| formula | symmetry | system | theory | energy of formation [eV/atom] | expt. |
|---|---|---|---|---|---|
| LiNi2O4 | Imma | - | r²SCAN+U | -1.2 | - |
| W2NaO6 | No. 83 | - | DFT (r2SCAN) | -2.3 | - |
| indium fluoride | No. 167 | - | hybrid DFT (HSE06) | -2.7 | formation enthalpy = -1189 kJ/mol |
| CrSc6O12 | No. 148 | - | DFT (r2SCAN) | -3.3 | - |
| Pt4Pd3Ir3H2 | No. 166 | - | DFT (r2SCAN) | 0.0 | - |
| Ni2Po2F | No. 166 | - | DFT (r2SCAN) | -0.5 | - |
| Cu4SiS4 | No. 205 | - | DFT (r2SCAN) | -0.4 | - |
| α-GeTe | R3m | no spin | r²SCAN+rVV10 | 0.0 | GeTe (R3m): formation enthalpy = -49.6 kJ/mol (at 298 K) |
| zinc-blende magnesium selenide | No. 216 | - | r²SCAN+rVV10 | -1.5 | MgSe (Fm-3m): formation enthalpy = -293 kJ/mol, or -1.52 eV/atom (powder, tabulated experimental enthalpy) |
| Cd2LaSbO6 | No. 2 | - | DFT (r2SCAN) | -2.1 | - |
| HgXe3 | No. 194 | - | r²SCAN+rVV10 | 0.0 | - |
| TiCu3Te2S2 | No. 35 | - | DFT (r2SCAN) | -0.6 | - |
| cesium germanium tribromide | No. 36 | - | DFT (r2SCAN) | -1.2 | - |
| cristobalite-type boron phosphate | No. 82 | - | DFT (r2SCAN) | -2.5 | - |
| SnTiSrBaO6 | No. 25 | - | r²SCAN+rVV10 | -3.0 | - |
| NbO2Cl | P21/m | - | r²SCAN+rVV10 | -2.5 | - |